PbGaCr6 [Pm-3] by DFT-PBE -> volume per atom 13.4 Å³ per atom
Ni2CeSi2 [I4/mmm] by MACE-MPA-0 (machine-learned potential) -> volume per atom 15.6 Å³ per atom [experiment: volume 15.49 Å³/atom (diffraction)]
RuCaSrO4 [I4mm] by MACE-MPA-0 (machine-learned potential) -> volume per atom 13.4 Å³ per atom
Sr2MgReS6 [Fm-3m], started as I4/mmm by DFT-PBEsol -> volume per atom 21.4 Å³ per atom
Sn2PbSi [R3m] by DFT (r2SCAN) -> volume per atom 32.7 Å³ per atom
AgSb3 [Pm-3m] by PBE+D3 -> volume per atom 25.4 Å³ per atom
wurtzite GaN [P63mc], +1% biaxial strain in the (0001) plane by DFT (LDA) -> volume per atom 11.4 Å³ per atom [experiment: unstrained GaN (P63mc): volume 11.52 Å³/atom (diffraction)]
WC-type molybdenum monocarbide, 9 GPa by DFT (LDA) -> volume per atom 9.8 Å³ per atom